First-principles data

[MACE-MPA-0 (machine-learned potential)] CoCu2In2PtZr2 (P-4m2): E_form = -0.39 eV atom⁻¹
[PBEsol] Co2Fe5 (C2/m), [010] axis strained uniaxially by +1.5%: magnetic moment = 2.27 μ_B/atom
[PBEsol+DMFT] Cs2F5NaNbO (I4mm), [110] axis strained uniaxially by +0.5%: largest screened d-shell local moment in the paramagnetic phase = 0.976 μB, largest instantaneous d-shell magnetic moment = 1.471 μB
[r²SCAN] Co6MoTi (Fm-3m): E_form = 0.01 eV atom⁻¹
[r²SCAN] La2NiS4 (Fmmm): largest local magnetic moment (spin contribution) = 1.122 μB
[PBEsol] ordered AlP0.2As0.6Sb0.2 (Imm2), cell parameters taken from Ga5PAs3Sb: θ_D^el = 373.4 K
[PET-OMAD-S (machine-learned potential)] P6Sc8Ti (R-3), P = 1.5 GPa: C44 = 58.50 GPa, Hill-averaged Poisson ratio = 0.267, polycrystalline longitudinal sound velocity = 6.250 km s⁻¹, polycrystalline shear wave velocity = 3.525 km s⁻¹, θ_D^el = 436.8 K
[HISS] CsCl-type AlPd, [111] axis strained uniaxially by -0.5%: mean atomic volume = 14.1 Å³ per atom
[MACE-MPA-0 (machine-learned potential)] GaMnV (I4mm): frequency of the lowest Γ-point optical mode (negative values denote imaginary frequencies) = 133.0 cm-1
[PBEsol] Sr3NiBi2O9 (P-3m1): E_form = -1.74 eV atom⁻¹
[PET-OMat-S (machine-learned potential)] Cr2Au5Si (Pbam) (remark: not the ground state): E_form = 0.09 eV atom⁻¹
[PBEsol+D3] F4H2Hg (C2/m): calculated energy band gap = 2.76 eV
[LDA] InLa2MgNi (P4/mmm): density of states N(E) averaged over approximately E_F ± 0.2 eV = 0.814 states/eV per atom
[HISS] Cl2HK (R-3m): average electron effective mass = 0.53 m₀
[PET-MAD-S 1.6+D3(BJ) (machine-learned potential)] tetradymite-type Sb2SeTe2 (R-3m): mean atomic volume = 31.0 Å³ per atom [measured: volume 30.32 Å³/atom (302 K, diffraction)]
[r²SCAN] Al4Cu5Pt (P3m1): mean atomic volume = 13.5 Å³ per atom
[PBEsol+DMFT] zeta-Mn2N (Pbcn): largest screened d-shell local moment in the paramagnetic phase = 2.663 μB, largest instantaneous d-shell magnetic moment = 3.123 μB
[PET-MAD-S 1.6 (machine-learned potential)] MoP2V (P-6m2): polycrystalline shear wave velocity = 4.797 km s⁻¹, θ_D^el = 656.4 K
[r²SCAN] HgPb4Te5 (I4/mmm), (001) plane strained biaxially by +1%: lattice strain Δd/d_0 of the (001) planes = -0.295 %
[r²SCAN] CaLu2O6Zr (R3): calculated energy band gap = 4.99 eV
[HSE12] Au3W (Pmmn), [010] axis strained uniaxially by +0.75%: density of states N(E) averaged over approximately E_F ± 0.2 eV = 0.703 states/eV per atom
[EAM (force field)] Pd5Pt (P-62m): bulk elastic modulus = 192 GPa
[LDA] Cs2SiZn (Cmcm): average electron effective mass = 0.30 m₀
[HSE06] FeMoTi3V3 (R-3): density of states N(E) averaged over approximately E_F ± 0.4 eV = 0.729 states/eV per atom
[PET-OMat-S (machine-learned potential)] Ti2MnIr2PdSn2 (P-4m2): polycrystalline shear modulus in the Voigt-Reuss-Hill approximation = 61.09 GPa, modulus of elasticity (Hill average) = 163.6 GPa, C11 = 231.0 GPa, C12 = 114.2 GPa, C13 = 154.4 GPa, C33 = 220.2 GPa
[OFR2] La2OsRhSi4 (Amm2): density of states N(E) averaged over approximately E_F ± 0.2 eV = 0.435 states/eV per atom
[TASK] LiO6OsP2 (R3m): largest local magnetic moment (spin contribution) = 2.198 μB
[r²SCAN] Cd2InBiO6 (R3): mean atomic volume = 13.4 Å³ per atom
[vdW-DF-cx] CaCoCu4O6 (Pmm2): density of states N(E) averaged over approximately E_F ± 0.4 eV = 0.569 states/eV per atom, DOS spin polarization near E_F = -23.81 %, largest local magnetic moment (spin contribution) = 2.293 μB
[HISS] Fe2MgNb (Fm-3m): mean atomic volume = 16.2 Å³ per atom
[revTPSS] AlCo2CuGaTi (Amm2) (remark: doubtful: it includes the strain energy of another functional's geometry): energy per atom referenced to the Pmm2-ordered phase with 50% unlike pairs = 3.042 meV/atom
[r2SCAN+rVV10] Ni4Pb4Y3 (Immm), cell parameters taken from Y3Ni4Ge4: density of states N(E) averaged over approximately E_F ± 0.4 eV = 0.479 states/eV per atom